{"formula": "(110) zinc blende BAs surface", "case": "8.4 Å thick film", "xc": "LAK", "ionisation energy [eV]": 5.49}
{"formula": "(11-20) trigonal GaAl2P3 surface", "sg": "P3m1", "case": "7.7 Å thick film", "xc": "DFT-r2SCAN", "ionisation energy [eV]": 5.93}
{"formula": "(10-10) trigonal Al2InGa3Sb6 surface", "sg": "P31m", "case": "13.1 Å thick film", "xc": "PW91", "ionisation energy [eV]": 4.61}
{"formula": "GaAlAsSb", "sg": "P3m1", "case": "(11-20) surface, 4.2 Å film", "xc": "DFT-PBE", "ionisation energy [eV]": 5.39}
{"formula": "(11-20) trigonal Cs2SnF6 surface", "sg": "P-3m1", "case": "12.6 Å thick film", "xc": "PBE+D3(BJ)", "ionisation energy [eV]": 7.62}
{"formula": "Ga2AlNP2", "sg": "Imm2", "case": "(100) surface, 5.5 Å film", "xc": "DFT-PBE", "ionisation energy [eV]": 5.06}
{"formula": "SiS2", "case": "thin (110)-oriented layer, thickness of about 14 Å, with substitution of the outermost S by Te", "xc": "DFT-PBEsol", "ionisation energy [eV]": 5.80}
{"formula": "(110) zinc blende ZnSe surface", "case": "7.9 Å thick film", "measured": "ionisation energy = 6.82 eV ((110) face)", "xc": "DFT (LDA)", "ionisation energy [eV]": 5.82}
{"formula": "(110) chalcopyrite AgGaS2 surface", "case": "4.1 Å thick film", "xc": "PBE0@PBE", "ionisation energy [eV]": 7.53}
{"formula": "(100) tetragonal GaPSe4 surface", "sg": "I-4", "case": "9.0 Å thick film", "xc": "revPBE", "ionisation energy [eV]": 5.41}
{"formula": "monoclinic AlCl3", "sg": "C2/m", "case": "2D sheet, 2-layer", "xc": "PBE+D3(BJ)", "ionisation energy [eV]": 7.83}
{"formula": "monoclinic Ge2SSe", "sg": "P2_1/m", "case": "2D sheet, 1 monolayer", "measured": "Ge2SSe (alloy, Pnma): ionisation energy = 5.6 eV (XPS)", "xc": "r2SCAN+rVV10", "ionisation energy [eV]": 4.76}
{"formula": "(11-20) wurtzite GaSb surface", "sg": "P6_3mc", "case": "6.5 Å thick film", "measured": "GaSb (F-43m): ionisation energy = 4.76 eV", "xc": "PBEsol+D3", "ionisation energy [eV]": 4.87}
{"formula": "(11-20) trigonal Pb2SnSe3 surface", "sg": "P-3m1", "case": "4.3 Å thick film", "xc": "DFT (LDA)", "ionisation energy [eV]": 4.86}
{"formula": "Ga2TeSe", "sg": "Cm", "case": "sheet, 1 layer", "xc": "DFT (LDA)", "remark": "doubtful", "ionisation energy [eV]": 5.50}
{"formula": "(100) monoclinic Mg5Zn2O7 surface", "sg": "C2/m", "case": "9.4 Å thick film", "xc": "DFT-r2SCAN", "ionisation energy [eV]": 4.79}
{"formula": "rhombohedral BiSbSe3", "sg": "R3m", "case": "2D sheet, 1 monolayer", "xc": "r2SCAN+D3(BJ)", "remark": "doubtful", "ionisation energy [eV]": 5.82}
{"formula": "(010) monoclinic BaNCSCl surface", "sg": "P2_1/m", "case": "6.9 Å thick film", "xc": "PBE0@PBE", "ionisation energy [eV]": 6.48}
{"formula": "hexagonal InGaSe2", "sg": "P6_3mc", "case": "2D sheet, 3-layer", "xc": "DFT (LDA)", "remark": "doubtful", "ionisation energy [eV]": 5.89}
{"formula": "SnGeO4", "sg": "P21/c", "case": "(010) surface, 9.3 Å film", "xc": "DFT-HSE06", "ionisation energy [eV]": 9.36}
{"formula": "RbCuTe", "sg": "P4/nmm", "case": "(100) surface, 7.1 Å film", "xc": "DFT-PBE", "ionisation energy [eV]": 3.01}
{"formula": "3R-MoS2", "sg": "R3m", "case": "sheet, 3 layers", "measured": "MoS2 (2H monolayer, P63/mmc): ionisation energy = 6.02 eV (monolayer, UPS)", "xc": "r2SCAN+rVV10", "remark": "doubtful", "ionisation energy [eV]": 5.45}
{"formula": "(11-20) rhombohedral YAlN2 surface", "sg": "R-3m", "case": "8.0 Å thick film", "xc": "DFT-HSE06", "ionisation energy [eV]": 3.70}
{"formula": "sylvite (KCl)", "case": "(001) surface, 18.7 Å thick film", "measured": "KCl (Fm-3m): ionisation energy = 8.6 eV (slow-electron absorption)", "xc": "AM05", "ionisation energy [eV]": 6.17}
{"formula": "(11-20) trigonal MgZnO2 surface", "sg": "P3m1", "case": "9.9 Å thick film", "xc": "TPSS", "ionisation energy [eV]": 5.74}
{"formula": "(110) orthorhombic HfSi2C3 surface", "sg": "Cmc2_1", "case": "9.9 Å thick film", "xc": "DFT-PBEsol", "ionisation energy [eV]": 3.66}
{"formula": "Ge2STe", "sg": "Cm", "case": "(010) surface, 4.0 Å film", "xc": "DFT-PBE", "ionisation energy [eV]": 4.98}
{"formula": "ZrGeO4", "sg": "Cmmm", "case": "(010) surface, 10.1 Å film", "xc": "HSE06@PBE", "ionisation energy [eV]": 8.23}
{"formula": "(100) rutile GeO2 surface", "sg": "P4_2/mnm", "case": "20.1 Å thick film", "xc": "DFT (LDA)", "ionisation energy [eV]": 8.47}
{"formula": "(110) orthorhombic CdPdO2 surface", "sg": "Pmna", "case": "7.0 Å thick film", "xc": "DFT-PBEsol", "ionisation energy [eV]": 5.22}
{"formula": "(11-20) trigonal In3P2As surface", "sg": "P3m1", "case": "4.3 Å thick film", "xc": "DFT-r2SCAN", "ionisation energy [eV]": 5.51}
{"formula": "monoclinic MoO2Br2", "sg": "Cc", "case": "2D sheet, 1 monolayer", "xc": "DFT (LDA)", "ionisation energy [eV]": 6.79}